{"formula": "As1 P1 Rb4 Zn1", "sg": "No. 160", "xc": "r2SCAN", "ΔHf [eV/atom]": -0.53}
{"formula": "Cd6SeSTe4", "sg": "P3", "xc": "r2SCAN", "ΔHf [eV/atom]": -0.61}
{"formula": "Al1 Ga1 Mo6", "sg": "No. 200", "xc": "PET-MAD-S 1.6 (machine-learned potential)", "ΔHf [eV/atom]": -0.22}
{"formula": "Cs1 I6 Rb1 Sn1", "sg": "No. 216", "xc": "PBE", "ΔHf [eV/atom]": -1.04}
{"formula": "C1 Rh2 W2", "sg": "No. 166", "xc": "PET-OMAD-S (machine-learned potential)", "ΔHf [eV/atom]": -0.09}
{"formula": "As1 Nb3 P2", "sg": "No. 5", "xc": "r2SCAN", "ΔHf [eV/atom]": -0.99}
{"formula": "3R-MoSSe", "sg": "R3m", "xc": "PBE+D3(BJ)", "ΔHf [eV/atom]": -0.84}
{"formula": "As1 Ca1 I1 Mg1", "sg": "No. 25", "xc": "MS2", "ΔHf [eV/atom]": -0.95}
{"formula": "Cd1 O2 Sn1", "sg": "No. 99", "xc": "MACE-MPA-0 (machine-learned potential)", "remark": "doubtful: it includes the strain energy of another functional's geometry", "ΔHf [eV/atom]": -1.11}
{"formula": "Ge2 Hf1 Ni1", "sg": "No. 26", "xc": "RPBE", "remark": "doubtful: it includes the strain energy of another functional's geometry", "ΔHf [eV/atom]": -0.27}
{"formula": "Al9 Ca1 Mn3", "sg": "No. 12", "xc": "PBE", "ΔHf [eV/atom]": -0.26}
{"formula": "Ba3Ca", "sg": "Pm-3m", "xc": "r2SCAN", "ΔHf [eV/atom]": 0.04}
{"formula": "Ni1 Ru3 Si8", "sg": "No. 166", "xc": "PET-OMat-S (machine-learned potential)", "ΔHf [eV/atom]": -0.32}
{"formula": "Fe2 In1 P1", "sg": "No. 4", "xc": "PBEsol", "ΔHf [eV/atom]": -0.09}
{"formula": "GaN", "sg": "P63/mmc", "xc": "LDA", "ΔHf [eV/atom]": -0.35, "lab value": "GaN (P63mc): formation enthalpy -100 kJ/mol"}
{"formula": "Pt1 S4 Ta1", "sg": "No. 10", "xc": "optB88-vdW", "ΔHf [eV/atom]": -0.81}
{"formula": "Ir1 Ni6 Ru1 Si8", "sg": "No. 6", "xc": "MACE-MPA-0 (machine-learned potential)", "ΔHf [eV/atom]": -0.54}
{"formula": "B2 In2 Mo1", "sg": "No. 44", "xc": "PET-MAD-S 1.6 (machine-learned potential)", "ΔHf [eV/atom]": 0.39}
{"formula": "Co3 Cu3 Fe2", "sg": "No. 99", "xc": "PBE", "ΔHf [eV/atom]": 0.09}
{"formula": "Ag1 Cs1 O1", "sg": "No. 139", "case": "starting from the I4/m structure", "xc": "PBEsol", "ΔHf [eV/atom]": -0.82}
{"formula": "Ta3Nb5C8", "sg": "P3m1", "xc": "PET-OMat-S (machine-learned potential)", "ΔHf [eV/atom]": -0.17}
{"formula": "PdSi", "sg": "P63/mmc", "xc": "PET-OMAD-S (machine-learned potential)", "ΔHf [eV/atom]": -0.47, "lab value": "PdSi (Pnma): formation enthalpy -57.7 kJ/mol (298 K)"}
{"formula": "C1 N2 Ta1 Ti2", "sg": "No. 156", "xc": "MACE-MPA-0 (machine-learned potential)", "ΔHf [eV/atom]": -0.98}
{"formula": "La1 O4 Pb1 Sc1", "sg": "No. 107", "xc": "SevenNet-0+D3(BJ) (machine-learned potential)", "ΔHf [eV/atom]": -2.87}
{"formula": "In2 S1 Se1", "sg": "No. 160", "xc": "LDA", "ΔHf [eV/atom]": -0.54}
{"formula": "Ru2 Ta1 Ti1", "sg": "No. 123", "xc": "PBE", "ΔHf [eV/atom]": -0.53}
{"formula": "In1 O4 Pd1 Pr1", "sg": "No. 107", "xc": "PBE", "ΔHf [eV/atom]": -1.75}
{"formula": "SnWO5", "sg": "I4mm", "xc": "optB88-vdW", "ΔHf [eV/atom]": -1.77}
{"formula": "Cu1 O2 Sn1", "sg": "No. 99", "xc": "MACE-MPA-0 (machine-learned potential)", "remark": "doubtful: it includes the strain energy of another functional's geometry", "ΔHf [eV/atom]": -0.95}
{"formula": "Hf1 O6 Pb2 Ti1", "sg": "No. 25", "xc": "r2SCAN", "remark": "doubtful: it includes the strain energy of another functional's geometry", "ΔHf [eV/atom]": -2.72}
{"formula": "SnGe", "sg": "P63/mmc", "xc": "TPSS", "remark": "doubtful: it relaxed to a cell whose proportions differ from the given one's by over 8%", "ΔHf [eV/atom]": 0.13}
{"formula": "S1 V1", "sg": "No. 63", "xc": "PET-OMat-S (machine-learned potential)", "ΔHf [eV/atom]": -0.88, "lab value": "S1 V1 (B8, P63/mmc): formation enthalpy -188 kJ/mol (298 K)"}